Computed values

At the hybrid DFT (HSE06) level, AlCu₂Ta (space group #225) (remark: without LO-TO splitting) shows a highest Γ-point phonon frequency of 269 cm-1. According to DFT (r2SCAN), α-SnS (space group #62) (uniaxial [010] strain of -1.5%) (remark: without LO-TO splitting) has a highest Γ-point phonon frequency of 296 cm-1. According to DFT (PBEsol), Pd₅SiAs (space group #123) (remark: without LO-TO splitting) has a highest Γ-point phonon frequency of 250 cm-1. According to PET-OMAD-S (machine-learned potential), Zr₄CN (space group #65) ((010) biaxial strain, ε = -1%) (remark: without LO-TO splitting) has a highest Γ-point phonon frequency of 617 cm-1. At the DFT (r2SCAN) level, wurtzite AlN (space group P63mc) (+1% uniaxial strain along [0001]) (remark: without LO-TO splitting) shows a highest Γ-point phonon frequency of 733 cm-1. In experiments on AlN (F-43m), the highest zone-centre phonon is 646 cm⁻¹ (film, infrared spectroscopic ellipsometry). According to PET-OMat-S (machine-learned potential), ordered Zn₀.₅Hg₀.₅Te (space group #31) (under 1 GPa) (remark: without LO-TO splitting) has a highest Γ-point phonon frequency of 175 cm-1. According to DFT (PBEsol), ZnBeSeTe (space group #160) (remark: without LO-TO splitting) has a highest Γ-point phonon frequency of 519 cm-1. At the DFT (r2SCAN) level, Ti₂ZrGeO₈ (space group #82) (in the Hf₂ZrGeO₈ lattice) (remark: without LO-TO splitting) shows a highest Γ-point phonon frequency of 713 cm-1. At the DFT (r2SCAN) level, SnHfSi₂O₈ (space group #119) (remark: without LO-TO splitting) shows a highest Γ-point phonon frequency of 1018 cm-1. According to DFT (r2SCAN), NiRb₂Br₅ (space group #107) (remark: without LO-TO splitting) has a highest Γ-point phonon frequency of 274 cm-1. According to DFT (PBEsol), GaInNAs (space group Pmn21) (remark: without LO-TO splitting) has a highest Γ-point phonon frequency of 565 cm-1. According to DFT (r2SCAN), GaCo (space group #198) (remark: without LO-TO splitting) has a highest Γ-point phonon frequency of 287 cm-1. According to PET-MAD-S 1.6+D3(BJ) (machine-learned potential), Hg₃Cd₂STe₄ (space group #8) (uniaxial [010] strain of -1.6%) (remark: without LO-TO splitting) has a highest Γ-point phonon frequency of 255 cm-1. At the DFT (PBEsol) level, Sn2Si3C3 (space group Pm) (remark: without LO-TO splitting) shows a highest Γ-point phonon frequency of 1023 cm-1. According to hybrid DFT (HSE06), Mo2Ni (space group I4/mcm) (on the lattice of Ta2Ni) (remark: without LO-TO splitting) has a highest Γ-point phonon frequency of 291 cm-1. According to MACE-MPA-0 (machine-learned potential), Au₂Pt₂Mo (space group #164) (uniaxial [1-100] strain of +1%) (remark: without LO-TO splitting) has a highest Γ-point phonon frequency of 160 cm-1. According to DFT (PBEsol), ε-Fe₃N (remark: without LO-TO splitting) has a highest Γ-point phonon frequency of 603 cm-1. According to CHGNet 0.3.0 (machine-learned potential), NiCuMoTi₃ (space group #139) ((110) biaxial strain, ε = -1%) (remark: without LO-TO splitting) has a highest Γ-point phonon frequency of 192 cm-1. According to PET-OMat-S (machine-learned potential), Ga₂Lu₂La (space group #139) (remark: without LO-TO splitting) has a highest Γ-point phonon frequency of 207 cm-1. At the PBEsol+U+D4 level, Cu₂CaSiO₄ (space group #121) (remark: doubtful: it relaxed to a cell whose proportions differ from the given one's by over 8%; without LO-TO splitting) shows a highest Γ-point phonon frequency of 873 cm-1. According to MACE-MPA-0 (machine-learned potential), ZrSc₄Ag (space group #123) (remark: without LO-TO splitting) has a highest Γ-point phonon frequency of 166 cm-1. According to DFT (PBEsol), KSbS₂ (space group #15) (remark: without LO-TO splitting) has a highest Γ-point phonon frequency of 321 cm-1. At the DFT (r2SCAN) level, LuNa2GaS4 (space group I-4) (remark: without LO-TO splitting) shows a highest Γ-point phonon frequency of 355 cm-1. At the BEEF-vdW level, PtCo₃N (space group #221) (remark: without LO-TO splitting) shows a highest Γ-point phonon frequency of 541 cm-1.